DFT (LDA) predicts that MnFePd6 [P4/mmm] (remark: doubtful: it includes the strain energy of another functional's geometry) has an E<sub>form</sub> of -0.09 eV/atom.
DFT-r2SCAN gives HfSSe [P3m1] (remark: doubtful: it includes the strain energy of another functional's geometry) an E<sub>form</sub> of -1.68 eV/atom.
SevenNet-l3i5 (machine-learned potential) gives RbHg2BO3F2 [R32] an E<sub>form</sub> of -1.55 eV/atom.
DFT-r2SCAN gives Sc<sub>2</sub>GeSb<sub>2</sub>S<sub>7</sub> [P-3m1] (remark: doubtful: it includes the strain energy of another functional's geometry) an E<sub>form</sub> of -1.01 eV/atom.
SevenNet-0 (machine-learned potential) predicts that ScAlPAs [Pmm2] has an E<sub>form</sub> of -0.71 eV/atom.
SevenNet-0 (machine-learned potential) gives 1T-iron(II) chloride [P-3m1] (remark: doubtful: it includes the strain energy of another functional's geometry) an E<sub>form</sub> of -0.82 eV/atom. In experiments on FeCl2 (R-3m), the formation enthalpy is -341.79 kJ/mol, or -1.1808 eV/atom (298.15 K).
SevenNet-l3i5 (machine-learned potential) predicts that ordered Mg<sub>0.375</sub>Zn<sub>0.625</sub>O [P3m1] (P3m1 order with 38% unlike pairs) has an E<sub>form</sub> of -1.89 eV/atom.
PET-OMat-S (machine-learned potential) predicts that rock-salt indium(III) arsenide [Fm-3m] has an E<sub>form</sub> of -0.03 eV/atom. When InAs (F-43m) is measured, the formation enthalpy is -0.294 eV/atom (298 K).
DFT-PBEsol predicts that CdTiN<sub>2</sub> [R-3m] has an E<sub>form</sub> of -0.70 eV/atom.
DFT-PBEsol gives Ca<sub>2</sub>TiRuO<sub>6</sub> [P4/mmm] an E<sub>form</sub> of -2.52 eV/atom.
revPBE predicts that KZnLaH<sub>6</sub> [P3m1] (remark: doubtful: it includes the strain energy of another functional's geometry) has an E<sub>form</sub> of -0.21 eV/atom.
MACE-MPA-0 (machine-learned potential) gives ZnFeTe2 [Pmmm] (remark: doubtful) an E<sub>form</sub> of 0.08 eV/atom.
PBE+U predicts that Na<sub>2</sub>Ni<sub>2</sub>Zn<sub>4</sub>O<sub>7</sub> [P4<sub>2</sub>/mnm] has an E<sub>form</sub> of -1.51 eV/atom.
DFT-PBEsol predicts that ZrNbSi<sub>4</sub> [P2/c] has an E<sub>form</sub> of -0.65 eV/atom.
RPBE gives rutile-type ZrO2 [P42/mnm] an E<sub>form</sub> of -3.41 eV/atom. In the lab, ZrO2 (phase not stated) shows a formation enthalpy of -1100.6 kJ/mol (298 K).
DFT-PBEsol predicts that Y2AgO4 [I4/mmm] has an E<sub>form</sub> of -2.58 eV/atom.
DFT-PBE predicts that NaAgB<sub>2</sub>Te<sub>4</sub> [I422] has an E<sub>form</sub> of 0.05 eV/atom.
PET-OMat-S (machine-learned potential) gives HfTaNbN<sub>3</sub> [P3m1] an E<sub>form</sub> of -1.23 eV/atom.
AM05 gives InLiO [P4/mmm] an E<sub>form</sub> of -1.09 eV/atom.
DFT (LDA) predicts that Bi<sub>2</sub>Se<sub>2</sub>ICl [Pmn2<sub>1</sub>] (remark: doubtful: it includes the strain energy of another functional's geometry) has an E<sub>form</sub> of -0.63 eV/atom.
DFT-r2SCAN gives PtAs<sub>2</sub> (platinum diarsenide) [Pnnm] (remark: doubtful: it includes the strain energy of another functional's geometry) an E<sub>form</sub> of -0.57 eV/atom. Measurements on PtAs2 (Pa-3) find a formation enthalpy of -175.7 kJ/mol (powder, 298 K, torsion effusion decomposition pressures).
rVV10 gives GeScSbS<sub>4</sub> [R3m] an E<sub>form</sub> of -0.95 eV/atom.
DFT-PBE predicts that BaLi<sub>2</sub>S<sub>2</sub> [P-3m1] has an E<sub>form</sub> of -1.61 eV/atom.
DFT-PBEsol gives HfZrVN3 [P-3m1] (P-3m1 order with 33% unlike pairs) (remark: doubtful: it includes the strain energy of another functional's geometry) an E<sub>form</sub> of -1.69 eV/atom.
DFT-PBEsol gives Cr<sub>3</sub>MnGaSn [P4mm] an E<sub>form</sub> of 0.09 eV/atom.
rev-vdW-DF2 gives ordered ScSe<sub>0.75</sub>S<sub>0.25</sub> [Pm-3m] an E<sub>form</sub> of -1.79 eV/atom.
BLYP predicts that Zr<sub>3</sub>Sn<sub>3</sub>N<sub>8</sub> [R3] (remark: doubtful: it includes the strain energy of another functional's geometry) has an E<sub>form</sub> of -0.67 eV/atom.
rSCAN predicts that TaV<sub>3</sub>Si<sub>3</sub>Ge [Pm] (remark: doubtful: it includes the strain energy of another functional's geometry) has an E<sub>form</sub> of -0.25 eV/atom.
DFT-PBE gives ordered W<sub>0.75</sub>Mo<sub>0.25</sub>O<sub>3</sub> [P4/mmm] (remark: doubtful: it includes the strain energy of another functional's geometry) an E<sub>form</sub> of -2.11 eV/atom.
MS2 gives stannite-type Cu<sub>2</sub>ZnGeTe<sub>4</sub> (remark: doubtful: it includes the strain energy of another functional's geometry) an E<sub>form</sub> of -0.14 eV/atom.
DFT-PBEsol predicts that Pd<sub>2</sub>GeAl [C222] has an E<sub>form</sub> of -0.44 eV/atom.
LAK predicts that BaSrNbTiO6 [Pmmm] (remark: doubtful: it includes the strain energy of another functional's geometry) has an E<sub>form</sub> of -3.26 eV/atom.